Simulation summary

optB88-vdW run on Hf3VCN3 [Amm2], spins alternating (100) planes finished: magnetic moment = 0.0 μB/atom
DFT (PBEsol) run on MoVSe3S [P3m1, no. 156] finished: density of states at the Fermi level = 0.229 states/eV per atom, spin polarization around the Fermi energy = -27.65 %, largest local magnetic moment (spin contribution) = 1.030 μ_B
rev-vdW-DF2 run on ZrSiN2O [Cc, no. 9], with the lattice vectors of GeSiN2O finished: me* = 1.67 m_e
DFT (PBE) run on InZn2Sc3O8 [Cm, no. 8], (010) plane strained biaxially by +1.5%, remaining dimensions unchanged finished: mean NN distance = 2.065 Å, minimum first-shell coordination distance d_min of Zn = 2.011 Å, maximum distance from Zn to its first-shell neighbors = 2.098 Å
PET-MAD-S 1.6 (machine-learned potential) run on ordered Hf0.25Zr0.75O2 [I-42m, no. 121], (001) in-plane biaxial strain of +0.75% finished: E_strained − E_unstrained = 2.237 meV/atom, mean biaxial stress (tension positive) = 4.199 GPa
DFT (PBE) run on Re2VTa [P2/m, no. 10], with the lattice vectors of TaNbRe2 finished: computed VBM–CBM gap = 0.0 eV
DFT (PBE) run on ordered ScIn0.5Ga0.5O3 [R3, no. 146] finished: me* = 0.39 m_e
rSCAN run on FePt [Pm-3m] (remark: not the ground state) finished: density of states within about 0.2 eV of the Fermi energy = 1.099 states/eV per atom, average electron speed at the Fermi level = 3.583 10⁵ m/s, spin polarization around the Fermi energy = -74.12 %, largest local magnetic moment (spin contribution) = 3.236 μ_B [measured: FePt (CuAuI type, P4/mmm): ordered moment = 2.8 μB (for Fe, 300 K, atomically ordered)]
DFT (PBEsol) run on W2NbZrN4 [Pmm2, no. 25], (001) in-plane biaxial strain of -0.5% finished: volume per atom = 10 Å³ per atom
rev-vdW-DF2 run on 2H-tungsten diselenide, (0001) in-plane biaxial strain of -2% finished: E_strained − E_unstrained = 12.13 meV/atom, mean biaxial stress (tension positive) = -4.791 GPa
DFT (PBEsol) run on strontium orthostannate [I4/mmm, no. 139], with the lattice vectors of Sr2TiO4 (remark: without LO-TO splitting) finished: top zone-centre optical mode = 902 cm-1
PET-OMAD-S (machine-learned potential) run on In2Ba3O5Cl2 [I4/mmm, no. 139] finished: elastic tensor component C44 = 24.03 GPa, isotropic Poisson ratio (VRH) = 0.304, polycrystalline longitudinal elastic wave velocity vl = 4.376 km s⁻¹, isotropic aggregate VS = 2.321 km s⁻¹, Debye temperature from elastic constants = 291.4 K
DFT (r2SCAN) run on aluminum, at 8 gigapascals finished: lattice parameter a = 3.894 Å, mass density = 3.036 g/cm^3, mean NN distance = 2.753 Å, minimum first-shell coordination distance d_min of Al = 2.753 Å, maximum distance from Al to its first-shell neighbors = 2.753 Å, relative volume variation = -7.018 % [measured: Al (Fm-3m) at ambient pressure: a = 4.05 Å; Al (cubic, Fm-3m) at ambient pressure: density = 2.7 g/cm³ (293 K)]
MACE-MPA-0 (machine-learned potential) run on Sn4AgAu2Co [P2/m, no. 10] finished: bulk modulus = 74 GPa
DFT (PBEsol) run on stishovite (silicon dioxide) [P4_2/mnm, no. 136], at 6 gigapascals finished: computed VBM–CBM gap = 5.7 eV [measured: SiO2 (P42/mnm) at ambient pressure: optical gap = 8.75 eV (single crystal, 290 K, optical absorption threshold)]
PET-OMat-S (machine-learned potential) run on TiWAl2 [Pmmm] finished: enthalpy of formation = -0.2 eV per atom